Computed values

Compound, Space group, Case, Method, Remark, Result, experimental value
tantalum vanadium oxide Ta₃VO₁₀, Pm, ε_biax = -3% in the (001) plane, PET-MAD-S 1.6 (machine-learned potential), -, cell volume per atom 12.9 Å³/atom, -
WMoS2Se2, -, "sheet, +3.2% uniaxial strain along a shortest lattice vector", Stillinger-Weber (force field), -, lowest q = 0 optical phonon frequency ν_opt (minus sign if imaginary) 127.1 cm-1, -
ordered Hf₀.₅Ti₀.₅N, P4/mmm, -, RPBE, -, cell volume per atom 11.0 Å³/atom, -
Fe₆Ge₃LuSi₃, P-6m2, ferromagnetically ordered, GGA-PBE, -, DOS within ~0.4 eV of EF 0.804 states/eV per atom; spin polarisation near the Fermi level -44.01 %; largest local spin magnetic moment μ_spin 1.252 μB, -
ordered Sn₀.₂Si₀.₈C, P3m1, ε_biax = -3.6% in the (0001) plane, r2SCAN meta-GGA, -, cell volume per atom 10.7 Å³/atom, -
wurtzite InN, P63mc, -, PBE+D3(BJ), without LO-TO splitting, highest optical phonon frequency at Γ 555 cm-1, "InN (F-43m): highest zone-centre phonon = 457 cm⁻¹ (film, Raman scattering)"
CaMg₁₄Nb intermetallic, P-6m2, ε_biax = +1.6% in the (0001) plane, PET-OMat-S (machine-learned potential), -, strain energy 3.073 meV atom⁻¹; ⟨σ∥⟩ (tension positive) 1.286 GPa, -
TaCoAgZn intermetallic, P4mm, at 8 GPa, WC, -, DOS within ~0.2 eV of EF 0.796 states/eV per atom, -
Ba₂Bi₂O₂Se₃, C2/m, -0.75% axial strain in the [010] direction, GGA-PBEsol, -, lattice constant a 13.98 Å; lattice parameter b 4.138 Å; cell parameter along the c axis 9.771 Å; volumetric mass density 6.811 g/cm^3; mean nearest-neighbor separation 2.486 Å; shortest center-to-vertex distance in the Ba coordination polyhedron 2.592 Å, -
ordered PtSi₀.₇₅Ge₀.₂₅, Pm, ε_biax = +1.5% in the (001) plane, PET-OMAD-S (machine-learned potential), -, cell volume per atom 15.4 Å³/atom, -
damiaoite (In₂Pt), -, -, MACE-MPA-0 (machine-learned potential), without LO-TO splitting, highest optical phonon frequency at Γ 130 cm-1, -
magnesium cadmium zinc telluride MgCd₂ZnTe₄, I-4, ε_biax = +1% in the (001) plane, GGA-PBE, -, effective mass of electrons 0.09 mₑ, -
manganese mercury germanide Mn₂HgGe, Pmmm, -, r2SCAN meta-GGA, -, total magnetic moment per atom 1.79 μB per atom, -
ordered W₀.₅Mo₀.₅O₃, P4/mmm, -, PET-OMAD-S (machine-learned potential), without LO-TO splitting, highest optical phonon frequency at Γ 934 cm-1, -
ILaS₄Sc₂, P4/mmm, -, HSE03, -, calculated electronic band gap 1.33 eV, -
cadmium pyrotantalate (Cd₂Ta₂O₇), Fd-3m, ε_biax = -1.5% in the (001) plane, GGA-PBEsol, -, cell volume per atom 12.5 Å³/atom, unstrained Cd2Ta2O7 (Fd-3m): volume = 12.71 Å³/atom (diffraction)